At the r2SCAN meta-GGA level, ordered BaZr₀.₅Ti₀.₅O₃ (space group P4/mmm) shows a theoretical Eg (direct) of 2.443 eV.
According to GGA-PBEsol, Co2GeSi (space group P21) (+1% biaxial strain in the (001) plane) has a lattice parameter a of 4.519 angstrom, a b of 4.521 angstrom, a length of lattice vector c of 4.448 angstrom, a mass density of 7.988 g/cm³, a mean nearest-neighbour distance of 2.324 angstrom and a d_min(Si–first shell) of 2.298 angstrom.
According to GGA-PBE, RuNiAl₂ (space group P4/mmm) (-0.8% (001) biaxial strain) has a strain perpendicular to the (001) plane of 0.618 %.
According to r2SCAN meta-GGA, an atomically thin sheet of V₂MoO₈ (uniaxial ε = -0.5% along the shortest lattice translation) (remark: doubtful) has a CBM depth below vacuum of 7.2 eV.
Experiment gives unstrained BaSe (NaCl type, Fm-3m) a bulk modulus of 36 GPa (mean cation polyhedral modulus, equals crystal's by symmetry). At the GGA-PBEsol level, BaSe (space group Fm-3m) (on the lattice of BaTe) shows a bulk modulus K of 17 GPa.
At the rVV10 level, Fe₂OSe (space group P4/mmm) (remark: not the ground state) shows a V/N of 14 Å³/atom.
According to PET-OMat-S (machine-learned potential), MnFeNi₂ (space group Pmmm) (remark: not the ground state; doubtful: it relaxed to a cell whose proportions differ from the given one's by over 8%) has a minimum optical phonon frequency ω_min at the Γ point (imaginary modes negative) of 145.4 1/cm.
According to r2SCAN meta-GGA, B2 nickel monoaluminide has an electronic density of states near the Fermi level (within about 0.2 eV) of 0.404 states/eV per atom, a Fermi velocity averaged over the Fermi surface of 7.148 10⁵ m/s and an energy relative to the P213 phase of -36.97 meV atom⁻¹.
According to MACE-MPA-0 (machine-learned potential), Pb₂TiSnO₆ (space group P4mm) (uniaxial strain ∥ [001]: -1.2%) has an E(ε) − E(0) of 0.290 meV atom⁻¹ and a uniaxial normal stress (compression negative) of -0.608 GPa.
At the GGA-PBEsol level, an atomically thin sheet of arsenic(III) sulfide (As₂S₃) shows an ionization energy of 5.8 eV.
As measured, CrTe2 (P-3m1) has a saturation moment per atom of 0.7 μB (magnetisation). At the GGA-PBEsol level, chromium ditelluride (CrTe₂) (space group Pa-3) (opposite spins on successive (111) layers) shows a net magnetization of 0.0 Bohr magnetons per atom.
According to r2SCAN meta-GGA, CrFeBi2 (space group P-3m1) has a net magnetization of 1.5 Bohr magnetons per atom.
According to r2SCAN meta-GGA, AlBSb₂ (space group R3m) (+0.75% (0001) biaxial strain) has a theoretical energy gap of 0.0 eV.
Measurements on Th2BiN2 (I4/mmm) at ambient pressure find a volume of 22.62 Å³/atom (diffraction). At the GGA-PBEsol level, Th₂BiN₂ (space group I4/mmm) (under 2 GPa) shows a V/N of 22 Å³/atom.
According to HSE06 hybrid DFT, HfZrNb2O8 (space group C222) has a theoretical energy gap of 0.0 eV.
According to GGA-PBEsol, La₂AuGe₃Si₃ (space group Amm2) has a formation energy from the elements of -0.5 eV atom⁻¹.
According to PBE0@PBE, In2AlGaN4 (space group P3m1) (+0.8% uniaxial strain along [11-20]) has a theoretical Eg (direct) of 2.336 eV.
In the lab, unstrained GeO2 (P3121) shows a highest zone-centre phonon of 960 cm⁻¹ (Raman). According to GGA-PBE, alpha-quartz GeO2 (space group P3221) (+2.4% biaxial strain in the (0001) plane) (remark: without LO-TO splitting) has a top zone-centre optical mode of 886 1/cm.
At the MACE-MPA-0 (machine-learned potential) level, ordered Hf₀.₅Zr₀.₅O₂ (space group P-4m2) (-0.5% (110) biaxial strain) shows a V/N of 11 Å³/atom.
According to r2SCAN meta-GGA, Mo₂GaC MAX phase has an electronic density of states near the Fermi level (within about 0.2 eV) of 0.523 states/eV per atom.
At the SevenNet-l3i5 (machine-learned potential) level, PdTiN₂ (space group P6₃/mmc) (remark: doubtful: it relaxed to a cell whose proportions differ from the given one's by over 8%) shows a V/N of 11 Å³/atom.
At the rev-vdW-DF2 level, ordered Sn₀.₂₅Ge₀.₇₅Te (space group Pm) shows a V/N of 29 Å³/atom.
At the PW91 level, stannite Cu₂HgSiTe₄ (space group I-42m) shows a theoretical energy gap of 0.0 eV.
According to LDA (VWN), AuCu3O8 (space group Amm2) has an electronic density of states near the Fermi level (within about 0.4 eV) of 0.556 states/eV per atom.